{"compound": "TaNbN", "space_group": "P31m", "system": "sulfur atom occupying a nitrogen lattice site (site 1 of 2), 1 out of 9", "method": "LDA", "remark": "doubtful: it includes the strain energy of another functional's geometry", "substitutional energy [eV]": 3.2}
{"compound": "Cd4Mg2S3Se3", "space_group": "P-3m1", "system": "arsenic atom occupying a sulfur lattice site (next to 6 Mg), 1 out of 9", "method": "revTPSS", "remark": "doubtful: it includes the strain energy of another functional's geometry", "substitutional energy [eV]": 2.9}
{"compound": "PbSn3O8", "space_group": "Cmmm", "system": "neutral Sn vacancy (site 1 of 2), 24-atom cell", "method": "PBEsol", "total spin moment per cell [μB]": 4, "largest single-site spin moment (m_max) [μB]": 0.542}
{"compound": "MoSi3C4", "space_group": "P3m1", "system": "(11-20) surface, 7.8 Å film", "method": "vdW-DF-C09", "DOS near EF (about ±0.2 eV) [states/eV per atom]": 0.273}
{"compound": "wurtzite CdTe", "space_group": "P63mc", "method": "PBEsol", "average volume per atom [Å³/atom]": 34, "expt.": "CdTe (F-43m): volume = 34.01 Å³/atom (diffraction)"}
{"compound": "SnSi3", "space_group": "Cmcm", "method": "PBEsol", "DOS near EF (about ±0.4 eV) [states/eV per atom]": 0.177}
{"compound": "NiAl3", "space_group": "P21/m", "method": "PBEsol", "ΔEf [eV atom⁻¹]": -0.2, "expt.": "NiAl3 (ε, Pnma): formation enthalpy = -150.7 kJ/mol, or -0.3905 eV/atom"}
{"compound": "HgInAlO4", "space_group": "R3m", "system": "(11-20) surface plane, 5.0 Å thick layer", "method": "PBEsol+D3(BJ)", "calculated bandgap [eV]": 1.6}